Task: estimate the r2SCAN+D3(BJ) result for Rb2ZnO2 (Ibam).
Answer: calculated E_gap 2.71 eV

Task: estimate the PBEsol+DMFT result for Sr2FeCuO6 (R-3, #148) (same cell size and shape as Sr2FeAuO6).
Answer: calculated E_gap 0.00 eV

Q: What does LDA give for aluminum nitride (F-43m, #216) (biaxially strained by +1.5% in the (001) plane)?
A: The calculated E_gap is 3.02 eV.
As measured, unstrained AlN (zinc blende, F-43m) has a band gap of 5.34 eV (indirect).

Q: What does HISS give for Ag2CdSiS4 (I-42m, #121)?
A: The calculated E_gap is 2.66 eV.
In experiments on Ag2CdSiS4 (Pmn21), the band gap is 2.56 eV (powder, diffuse reflectance).

Q: What does HSE06 give for cadmium oxide (R3m, #160) (uniaxial strain ∥ [0001]: +1%)?
A: The calculated E_gap is 1.06 eV.
Experiment gives unstrained CdO (rock-salt, Fm-3m) a band gap of 0.8 eV (298 K, indirect).

Task: estimate the HSE06 result for ordered AlAs0.2Sb0.8 (I-4, #82).
Answer: calculated E_gap 1.81 eV

Task: estimate the revM06 result for Ca3SSe2 (Immm, #71).
Answer: calculated E_gap 4.64 eV

Q: What does HSE06 give for NbRhSn (F-43m, #216)?
A: The calculated E_gap is 1.32 eV.

Task: estimate the sX-LDA result for BaSeI (Immm) (on the lattice of BaTeI).
Answer: calculated E_gap 2.54 eV

Q: What does HSE06 give for BeInAlTe4 (I-4, #82)?
A: The calculated E_gap is 1.45 eV.

Task: estimate the r2SCAN result for Ni2PdSn (P63/mmc, #194).
Answer: calculated E_gap 0.00 eV

Q: What does HSE12s give for Mg2CdHg4S7 (R3m, #160)?
A: The calculated E_gap is 1.19 eV.

Q: What does HSE06 give for HfZrPtTeS5 (Cm, #8) (remark: doubtful)?
A: The calculated E_gap is 0.21 eV.

Task: estimate the TASK result for alpha-lithium oxide (uniaxial strain ∥ [001]: +0.5%).
Answer: calculated E_gap 7.11 eV
In experiments on unstrained Li2O (Fm-3m), the band gap is 8.0 eV.

Q: What does DD-RSH-CAM give for Zn2GeSiN4 (I-4, #82) (biaxially strained by -2% in the (001) plane)?
A: The calculated E_gap is 4.76 eV.

Q: What does HISS give for molybdenum?
A: The calculated E_gap is 0.00 eV.
Measurements on it find a band gap of 0 eV (a metal, no gap).

Q: What does DD-RSH-CAM+SOC give for scheelite hafnium germanate (biaxially strained by -1.2% in the (001) plane)?
A: The calculated E_gap is 7.87 eV.

Q: What does HSEsol give for MgAg2SnSe4 (I-42m) (+1% biaxial strain in the (100) plane)?
A: The calculated E_gap is 0.95 eV.

Q: What does TASK give for Ag2ZnGeS4 (I-42m, #121)?
A: The calculated E_gap is 1.68 eV.
Experiment gives it a band gap of 2.5 eV (tetragonal).

Task: estimate the HSE06 result for CaLa2Te3 (P-3m1, #164) ([0001]–[1-100] shear strain: +3.6%).
Answer: calculated E_gap 0.00 eV

Task: estimate the HSE06 result for Au2SnSb (R-3m, #166) ((11-20) in-plane biaxial strain of +1.5%, no out-of-plane cell relaxation).
Answer: calculated E_gap 0.00 eV

Task: estimate the r2SCAN result for MgGa2SeSTe2 (P1, #1).
Answer: calculated E_gap 2.05 eV

Task: estimate the HSE06 result for Au3AgZn4 (R-3m, #166) (at p = 20 GPa).
Answer: calculated E_gap 0.00 eV

Q: What does HSE06 give for AlBNAs (R3m, #160)?
A: The calculated E_gap is 1.02 eV.

Task: estimate the HSE06 result for LaAuGa3 (I4mm, #107).
Answer: calculated E_gap 0.00 eV

Task: estimate the LDA result for Ag4Cd (Immm, #71).
Answer: calculated E_gap 0.00 eV

Task: estimate the HSE06 result for epsilon-Ag3Sn (biaxially strained by -2% in the (001) plane).
Answer: calculated E_gap 0.00 eV
Measurements on unstrained Ag3Sn (Pmmn) find a band gap of 0 eV (a metal, no gap).

Task: estimate the PBEsol result for ordered AlP0.125As0.875 (R3m, #160).
Answer: calculated E_gap 1.29 eV

Task: estimate the HSE06 result for kesterite Cu2ZnGeTe4 (uniaxial strain ∥ [100]: -1%).
Answer: calculated E_gap 0.54 eV

Task: estimate the HSEsol result for HfSnSe4 (P2/m, #10).
Answer: calculated E_gap 0.00 eV

Q: What does optB86b-vdW give for 27R-SiC (R3m)?
A: The calculated E_gap is 2.05 eV.
In the lab, SiC (α, P63mc) shows a band gap of 2.9 eV (indirect, approximate).

Task: estimate the LDA result for Y6InBiO2 (Fm-3m, #225) (uniaxial strain ∥ [110]: +1%, transverse dimensions constant).
Answer: calculated E_gap 0.00 eV